Calculated properties

| Crystal | Symmetry | Case | Method | Remark | Result | observed |
|---|---|---|---|---|---|---|
| ZrMoN2 | R-3m | - | MACE-MPA-0 (machine-learned potential) | - | bulk modulus B0 225 GPa | - |
| cubic AlF3 | - | -2% biaxial strain in the (001) plane | PET-MAD-S 1.6 (machine-learned potential) | - | ΔE vs. the undeformed cell 10.57 meV/atom; direction-averaged in-plane stress σip (positive for tension) -7.641 GPa | - |
| Sn2SSe | Amm2 | - | rVV10 | - | enthalpy of formation -0.5 eV per atom | - |
| SiC | Pm | - | PBE | - | average volume per atom 11 A^3/atom | SiC (R3m): volume 10.33 Å³/atom (diffraction) |
| Nb2FePt3 | R-3m | - | PBEsol | not the ground state | enthalpy of formation -0.3 eV per atom | - |
| trigonal Te | - | - | PBE+D3 | - | average volume per atom 33 A^3/atom | volume 33.99 Å³/atom (diffraction) |
| LaY5O9 | Cm | +1.6% biaxial strain in the (001) plane | PBE | - | ΔE vs. the undeformed cell 5.432 meV/atom; direction-averaged in-plane stress σip (positive for tension) 3.798 GPa | - |
| AgAsS2 | R-3 | +2% biaxial strain in the (0001) plane | PBEsol | - | relative change in the (0001) interplanar spacing -3.381 % | - |
| In3Ag5 | Pm | - | PBEsol | - | average volume per atom 19 A^3/atom | - |
| rock-salt NaBr | Fm-3m | - | PBE | without LO-TO splitting | top zone-centre optical mode 126 cm^-1 | NaBr (Fm-3m): highest zone-centre phonon 135 cm⁻¹ (film, far-infrared transmission) |
| Ga2SeS | P6_3mc | -1.5% biaxial strain in the (0001) plane, other dimensions held | BLYP+D3(BJ) | - | calculated bandgap 1.1 eV | - |
| Nb2MoN3 | P-6m2 | +1.5% uniaxial strain along [1-100] | PBEsol | - | average volume per atom 10 A^3/atom | - |